DFT results

Crystal; Symmetry; measured; Functional; Volume per atom [A^3/atom]
C16 Zr2Ni; I4/mcm; volume 18.47 Å³/atom (diffraction); GGA-PBE; 18.5
TiSnO4; I-4m2; -; MACE-MPA-0 (machine-learned potential); 13.0
Cs2TeI6 (cesium hexaiodotellurate); Fm-3m, #225; -; GGA-PBEsol; 43.5
Ag3SnP7; P21/m, #11; volume 19.82 Å³/atom (diffraction); MACE-MPA-0 (machine-learned potential); 20.6
tetragonal BaNi2As2; -; -; PET-OMat-S (machine-learned potential); 20.3
Ta2CP; P4/mmm, #123; -; DFT-LDA; 13.2
CdHg4Te5; I-4m2, #119; -; GGA-PBE; 36.8
Sr2Pb3; P4/mbm, #127; volume 34.18 Å³/atom (293 K, diffraction); MACE-MPA-0 (machine-learned potential); 35.7